First-principles data

With N12, we obtain for PbSnTe2 (P1) (remark: doubtful: it includes the strain energy of another functional's geometry) an enthalpy of formation of -0.26 eV atom⁻¹.
With SCAN, we obtain for intermetallic Sc5Pt4Sn (P4/mmm, No. 123) (uniaxial strain ∥ [100]: +2.4%, transverse dimensions constant) a D(E) averaged from about 0.2 eV below to about 0.2 eV above EF of 0.518 states/eV per atom.
With r2SCAN meta-GGA, we obtain for PbTi4O9 (C2) an average Ti-site bond length (first coordination sphere) of 1.884 angstrom.
With r2SCAN meta-GGA, we obtain for intermetallic VCu8 (I4/mmm, No. 139) (uniaxial strain ∥ [001]: +4.5%, transverse dimensions constant) (remark: not the ground state) a D(E) averaged from about 0.2 eV below to about 0.2 eV above EF of 0.417 states/eV per atom, a degree of spin polarisation around EF of 20.42 %, a max. atomic spin moment ms of 2.171 μB, an E_strain of 13.63 meV atom⁻¹ and a uniaxial stress (tension positive) of 7.955 GPa.
With HSE06 hybrid DFT, we obtain for zinc silicate-V ((001) in-plane biaxial strain of -1.5%) a unit cell dimension a of 5.666 angstrom, a b-axis length of 11.35 angstrom, a lattice constant c of 8.604 angstrom, a density of 5.349 g/cm^3, an average nearest-neighbour interatomic distance of 1.783 angstrom and a minimum first-shell coordination distance d_min of Si of 1.630 angstrom. As measured, Zn2SiO4 (Imma) has a = 5.74, b = 11.507, c = 8.396 Å (diffraction, on the paper's own axes). As measured, unstrained Zn2SiO4 (beta (modified spinel), Imma) has a density of 5.34 g/cm³.
With MACE-MPA-0 (machine-learned potential), we obtain for ordered Sn0.5625Si0.4375 (P3m1, No. 156) (+1.5% equibiaxial strain in (0001), other strain components zero) an E_strain of 4.717 meV atom⁻¹ and a mean in-plane stress σ∥ (positive = tensile) of 1.703 GPa.
Calculations on the francium potassium aluminum chloride Fr2KAlCl6 (Fm-3m, No. 225) with PET-MAD-S 1.6 (machine-learned potential) yield a Hill-averaged shear modulus GH of 11.79 GPa, a Young's modulus (Voigt–Reuss–Hill average) of 30.17 GPa, a C11 of 46.97 GPa, a C12 of 10.73 GPa, a C44 of 8.78 GPa and a ν_VRH of 0.280.
Calculations on simple hexagonal Si (P6/mmm) (started as Cmcm) with OFR2 (remark: doubtful: differences from other cells or methods may come from unequal k-meshes, smearings or other settings) yield an optical reflectivity at a wavelength of 589 nm of 64.16 %, a refractive index n (λ = 589 nm) of 4.329 and a k (589 nm) of 4.463. Experimentally, Si (Fd-3m) has a refractive index of 3.4 (rounded).
With rev-vdW-DF2, we obtain for C5FeS5 (C2/c) (at 6 GPa) an electron effective mass m* of 4.66 m₀.
With DFT (PBEsol), we obtain for Ag2AlGaSSe3 (P1) an atomic volume of 23.2 Å^3/atom.
With DFT (PBEsol), we obtain for Y4AsSb2Se (P2/m) (remark: without LO-TO splitting) a highest Γ-point phonon frequency of 193 cm-1.
With r2SCAN meta-GGA, we obtain for intermetallic TaW6Mo (P4/mmm, No. 123) an atomic volume of 16.1 Å^3/atom.
Calculations on intermetallic Ta4RhNi (I422, No. 97) (constrained to the Ta4RhSn lattice) with r2SCAN meta-GGA yield a bulk elastic modulus of 141 GPa.
Calculations on MoCo2Al (Fm-3m) (spins parallel) with r2SCAN meta-GGA yield a D(E) averaged from about 0.4 eV below to about 0.4 eV above EF of 0.466 states/eV per atom, a degree of spin polarisation around EF of 92.95 % and a max. atomic spin moment ms of 1.372 μB.
With vdW-DF2, we obtain for intermetallic Ca8Zn6CdSn (Cmmm, No. 65) (remark: doubtful: it includes the strain energy of another functional's geometry) an enthalpy of formation of -0.44 eV atom⁻¹.
Calculations on the cesium magnesium germanide Cs2MgGe (Cmcm, No. 63) with MACE-MPA-0 (machine-learned potential) (remark: without LO-TO splitting) yield a highest Γ-point phonon frequency of 276 cm-1.
Calculations on ordered In0.5Ga0.5S0.5Te0.5 (P3m1, No. 156) with r2SCAN+rVV10 (remark: doubtful: it includes the strain energy of another functional's geometry) yield an enthalpy of formation of -0.51 eV atom⁻¹.
With r2SCAN meta-GGA, we obtain for nickel nitride (P6_322, No. 182) an atomic volume of 9.6 Å^3/atom.
With G0W0+BSE, we obtain for CH3F (P2_1/c, No. 14) (external pressure of 4 GPa) an exciton binding energy (lowest direct state) of 2.873 eV and a n_BSE(589 nm) of 1.480.
Calculations on Hf2CAs (P63/mmc) with r2SCAN meta-GGA yield an atomic volume of 15.8 Å^3/atom.
With DFT-LDA, we obtain for ordered Ge1.75Si0.25C (P3m1, No. 156) a D(E) averaged from about 0.4 eV below to about 0.4 eV above EF of 0.182 states/eV per atom.
Calculations on VTi2Si2C5 (P3m1, No. 156) ((11-20) in-plane biaxial strain of -1.5%) with DFT (PBEsol) yield a D(E) averaged from about 0.2 eV below to about 0.2 eV above EF of 0.520 states/eV per atom, a max. atomic spin moment ms of 0.000 μB, an E_strain of 5.156 meV atom⁻¹ and a mean in-plane stress σ∥ (positive = tensile) of -4.806 GPa.
Calculations on RuNiPtAl (F-43m) with DFT (PBEsol) yield an atomic volume of 13.3 Å^3/atom.
Calculations on the indium gallium aluminum phosphide InGaAl5P7 (R3m, No. 160) with HSE06 hybrid DFT yield a calculated smallest direct gap of 2.377 eV, a Hill-averaged shear modulus GH of 48.84 GPa, a Young's modulus (Voigt–Reuss–Hill average) of 123.3 GPa, a C11 of 160.2 GPa, a C12 of 53.96 GPa and a C13 of 44.64 GPa.